Computed values

Within PET-OMAD-S (machine-learned potential), ordered BaZr₀.₅Ti₀.₅O₃ [P4/mmm] (P = 10 GPa) is found to have a volume of 12.9 Å^3/atom.
SnSiO4 [Cmmm] (+2% biaxial strain in the (001) plane) was studied in PBEsol, where its min. optical phonon freq. at Γ (imag. as negative) equals 147.0 cm^-1, its average electronic part of the relative permittivity equals 4.173 and its n∞ (orientational average) equals 2.043.
alpha-cristobalite silica (+1.5% shear deformation between [110] and [001]) was studied in non-SCC DFTB (tight binding) (remark: without LO-TO splitting), where its highest Γ-point phonon frequency equals 1180 cm^-1. Measurements on unstrained SiO2 (P41212) find a highest zone-centre phonon of 1196 cm⁻¹ (powder, infrared spectroscopy).
Ta2AsP [P-6m2] was studied in MACE-MPA-0 (machine-learned potential), where its B0 equals 192 GPa.
LaGeAlTiO₆ [F4̄3m] was studied in PBE, where its me* equals 0.45 m_0.
RbGeBr2I [P4/mmm] (at 8 GPa) was studied in PBE, where its relative volume variation equals -20.57 %.
Within PBEsol, ordered Sn₀.₇₅Si₀.₇₅Ge₀.₅C [P3m1] (remark: doubtful: it includes the strain energy of another functional's geometry) is found to have a formation energy from the elements of 0.45 eV per atom.
Within SevenNet-0 (machine-learned potential), ordered AgCl₀.₅Br₀.₅ [R3̄m] is found to have a volume of 23.7 Å^3/atom.
Within PBE, Si₃Ge₂Sn [Imm2] (biaxially strained by +0.5% in the (001) plane) is found to have a cell length a of 4.081 Å, a cell length b of 4.087 Å, a lattice constant c of 17.23 Å, a mass density of 4.024 g/cc, a mean nearest-neighbour (NN) spacing of 2.465 Å and a d_min(Sn–first shell) of 2.585 Å.
Within HSE06@PBE, In2GaAl2P5 [Cm] (-3% biaxial strain in the (010) plane) is found to have a calculated bandgap of 1.94 eV.
Within CHGNet 0.3.0 (machine-learned potential), MgNaHBr₂ [Pmmm] is found to have a volume of 22.3 Å^3/atom.
Within WC, PdPt₃Si₄ [Pm] is found to have a density of states N(E) averaged over approximately EF ± 0.2 eV of 0.232 states/eV per atom.
wurtzite AlN [P63mc] (+2% uniaxial strain along [0001]) was studied in PBEsol, where its calculated direct gap Eg,dir equals 4.083 eV. Measurements on unstrained AlN (wurtzite, P63mc) find a band gap of 6.3 eV (298 K).
CdHgSSe [P3m1] was studied in PBE, where its B0 equals 47 GPa.
InCuO [Cmme] was studied in revTPSS (remark: doubtful: it includes the strain energy of another functional's geometry), where its formation energy from the elements equals -0.34 eV per atom.
ReNbS₂Se₂ [P6̄m2] was studied in r2SCAN+rVV10, where its density of states N(E) averaged over approximately EF ± 0.2 eV equals 0.569 states/eV per atom, its electron spin polarization in an energy window around EF equals 29.53 % and its largest on-site spin moment equals 0.564 μ_B.
RuPt4 [I4/mmm] (+1.5% biaxial strain in the (001) plane) was studied in PBE, where its volume equals 15.4 Å^3/atom.
A 2D slab of ScTeCl (constrained to the GaTeCl lattice) was studied in r2SCAN, where its calculated direct gap Eg,dir equals 2.372 eV.
Within r2SCAN, NbTiN₂ [P6̄m2] is found to have a density of states N(E) averaged over approximately EF ± 0.2 eV of 0.466 states/eV per atom and an average vF of 3.602 10⁵ m/s.
Within PBEsol, Al₃Ni₂Co [P4/mmm] (biaxially strained by -1% in the (001) plane) is found to have a net spin moment of 0.00 μB/atom.
Within PBEsol, PtNiAl2 [Pmn21] is found to have a volume of 13.6 Å^3/atom.
HgZn3S4 [P3m1] (-1.5% biaxial strain in the (0001) plane) was studied in PBE, where its directionally averaged hole effective mass (harmonic mean) equals 0.422 m_0, its energy relative to the unstrained structure equals 3.929 meV atom⁻¹ and its half-trace of the in-plane stress tensor (compression negative) equals -1.812 GPa.
Within rigid-ion Morse (force field), ordered Sn₀.₅Ge₀.₂₅Si₀.₂₅O₂ [P3m1] is found to have a volume of 23.4 Å^3/atom.
AlIn₃Sc₂N₆ [Amm2] (uniaxial strain ∥ [010]: +1.5%) was studied in PBEsol, where its volume equals 11.6 Å^3/atom.